First-principles data

Crystal; Symmetry; System; Theory; Volume [Å3/atom]; measured
bcc Na; -; -; r2SCAN meta-GGA; 37.7; volume 37.71 Å³/atom (5 K, diffraction)
ordered InP0.5Sb0.5; R3m, rhombohedral; +0.75% uniaxial strain along [0001]; DFT (PBEsol); 29.7; -
Pd3 Rb2 Te4; Fddd, orthorhombic; +2% uniaxial strain along [100]; MACE-MPA-0 (machine-learned potential); 32.1; -
ordered Ba0.5Ca0.5TiO3; Imm2, orthorhombic; -3% uniaxial strain along [100]; DFT (PBE); 12.5; -
ordered W0.25Mo0.75Te2; Imm2, orthorhombic; -; rVV10; 26.6; -
Cu2GaAlO4; C2/m; -; MACE-MPA-0+D3(BJ) (machine-learned potential); 10.6; -
Ta2NbWRu4; P4mm; -; DFT (PBEsol); 15.3; -
ordered Ge0.75Sn0.25; P6_3mc, hexagonal; -; SevenNet-l3i5 (machine-learned potential); 26.4; -
parkerite (Ni3Bi2S2); -; -; DFT (PBE); 18.7; volume 18.28 Å³/atom (diffraction)
Ag1 Cd1; Pm-3m, cubic; -; PW91; 19.3; volume 18.46 Å³/atom (diffraction)
Re1 S1 Te1; P6_3mc, hexagonal; -; PBE+D3(BJ); 19.8; Re1 S1 Te1 (F-43m): volume 21.19 Å³/atom (diffraction)
ordered MnS0.5Te0.5; Cm, monoclinic; -; DFT (PBE); 26.8; -
La2 Mo1 N2 O2; P-6m2, hexagonal; at 20 GPa; DFT (PBEsol); 13.4; -
ordered In1.5Al0.5O3; R3, rhombohedral; +1% biaxial strain in the (10-10) plane; DFT-LDA; 11.4; -
C2 Mo1 Ti1; P-6m2, hexagonal; -; PET-OMat-S (machine-learned potential); 12.0; -
Er1 Gd1 Se3; Pnma, orthorhombic; -; PBE+U; 25.0; -
NiAs-type SnCu; -; -; DFT (PBEsol); 18.3; volume 19.33 Å³/atom (diffraction)
vacancy-ordered double perovskite Rb2SnCl6; -; +3% uniaxial strain along [110]; MACE-MPA-0 (machine-learned potential); 32.0; unstrained Rb2SnCl6 (Fm-3m): volume 28.94 Å³/atom (diffraction)
Cd1 Cu2 Sn1; P-6m2, hexagonal; +1.2% biaxial strain in the (11-20) plane; PET-OMat-S (machine-learned potential); 19.0; -
Cd1 Na2 Sn1; P6_3/mmc, hexagonal; -; DFT (PBE); 28.2; volume 27.25 Å³/atom (diffraction)
C1 N6 Ti7; R-3m, rhombohedral; -2.4% uniaxial strain along [0001]; DFT (PBE); 9.6; -
I1 Sb1 Se1; Pnma, orthorhombic; +0.5% uniaxial strain along [100]; PBE+D3(BJ); 30.8; unstrained I1 Sb1 Se1 (Pnma): volume 31.15 Å³/atom (diffraction)
ordered Al0.75Ga0.25P; P-43m, cubic; -0.8% biaxial strain in the (111) plane; GFN1-xTB (tight binding); 21.4; -
Pa3Sb4; I-43d; -0.5% uniaxial strain along [110]; r2SCAN meta-GGA; 27.3; -
B11 TiAg; P4/nmm, tetragonal; +1.5% biaxial strain in the (001) plane; DFT (PBE); 17.7; unstrained TiAg (P4/mmm): volume 17.17 Å³/atom (diffraction)
Nb4VN5; R-3m; -; DFT-LDA; 9.9; -
B1 ScAs; -; -; PW91; 20.6; volume 20.39 Å³/atom (diffraction)
Au1 Li1 S1; Fddd, orthorhombic; +1% biaxial strain in the (100) plane; PET-OMat-S+D3(BJ) (machine-learned potential); 18.3; unstrained Au1 Li1 S1 (Fddd): volume 18.69 Å³/atom (153 K, diffraction)
GaAlP2; R3m; -; PET-OMat-S (machine-learned potential); 21.2; -
Cr2 O4 Si1; Fddd, orthorhombic; +1.5% uniaxial strain along [001]; SevenNet-l3i5 (machine-learned potential); 11.7; unstrained Cr2 O4 Si1 (Fddd): volume 10.89 Å³/atom (diffraction)
InGa4AlN6; P3m1; -2% uniaxial strain along [0001]; DFT (PBEsol); 11.7; -
PtPdSi2; Pmc21; +1.5% uniaxial strain along [010]; MACE-MPA-0 (machine-learned potential); 15.0; -